crystal & space group & case & expt. & method & remark & result \\
\hline
ZrO2(100) surface & P42/nmc, tetragonal & thickness t = 7.2 Å & ZrO2 (tetragonal, P42/nmc): mean surface energy 0.9 J/m² (powder, nanostructure, surface enthalpy, nanocrystalline, area from XRD crystallite size, oxide melt solution calorimetry) & MACE-MPA-0+D3(BJ) (machine-learned potential) & - & specific surface energy 1.2 J/m2 \\
TaW & Cmm2 & - & - & GGA-PBEsol & - & a-axis length 3.196 Å; b 4.579 Å; lattice constant c 13.55 Å; mass per unit volume 18.32 g cm⁻³; mean nearest-neighbour distance 2.737 Å; shortest interatomic distance 2.690 Å \\
Co2Ti3Si3 & Cmcm, orthorhombic & - & - & SevenNet-l3i5 (machine-learned potential) & - & atomic volume 14 Å3/atom \\
SnPbS2 & P4/mmm & (110) surface, 11.8 Å film & - & LAK & - & electron affinity (EA) 2.9 eV \\
AlInN2 & P3m1, trigonal & - & Al0.5In0.5N (alloy, wurtzite, P63mc): optical gap 2.56 eV (film, sputtered on sapphire, degenerate n-type 10^20-10^21 cm-3, Burstein-Moss shifted) & GGA-PBEsol & - & calculated widest DOS gap near the Fermi level EF 1.044 eV; calculated E_LUMO − E_HOMO 1.044 eV \\
delafossite CuLaO2(11-20) surface & - & thickness t = 7.6 Å & - & PBE+U+D3(BJ) & - & calculated direct gap Eg,dir 2.771 eV \\
Al2NiCo(110) surface & Pmm2, orthorhombic & thickness t = 6.5 Å & - & GGA-PBE & - & E_vac − EF 4.5 eV \\
D022-TiGa3 & I4/mmm & (100) surface, 5.6 Å film & - & GGA-PBEsol & - & specific surface energy 1.7 J/m2 \\
TiKPBr(11-20) surface & R3m, rhombohedral & thickness t = 3.8 Å & - & GGA-PBEsol & - & specific surface energy 0.3 J/m2 \\
beta-Li3PO4 & Pmn21 & - & a = 6.115, b = 5.239, c = 4.855 Å (diffraction, on the paper's own axes) & r²SCAN & - & a-axis length 6.076 Å; b 5.204 Å; lattice constant c 4.816 Å \\
Ge3BrI5 & P3m1, trigonal & point defect In(Ge) (site 2 of 3), dopant: In, 16.7% & - & r²SCAN & doubtful & net spin magnetisation per cell 0.278 μB; largest atomic spin magnetic moment 0.091 μB \\
V3Ta3B4 & P2/m, monoclinic & - & - & GGA-PBEsol & - & density of states N(E) averaged over approximately EF ± 0.4 eV 0.363 states/eV per atom; VRH shear modulus G 195.8 GPa; aggregate Young's modulus Y (VRH) 472.6 GPa; polycrystalline Poisson's ratio ν (Hill average) 0.207 \\
cubic BaF2 & - & point defect V(F)^0, supercell of 24 atoms & - & GGA-PBEsol & doubtful & net spin magnetisation per cell 1 μB \\
Al3PAs2(11-20) surface & P3m1, trigonal & thickness t = 4.0 Å & - & PBE+D3 & - & ionization potential (IP) 5.6 eV \\
fcc Ag(001) surface & - & thickness t = 18.2 Å & - & GGA-PBE & - & density of states N(E) averaged over approximately EF ± 0.2 eV 0.262 states/eV per atom \\
Hf3S3Te2Se & - & sheet & - & HSE & doubtful: it includes the strain energy of another functional's geometry & mixing enthalpy ΔH_mix with respect to HfSTe and HfSSe in the same 2D structure -7.328 meV atom⁻¹ \\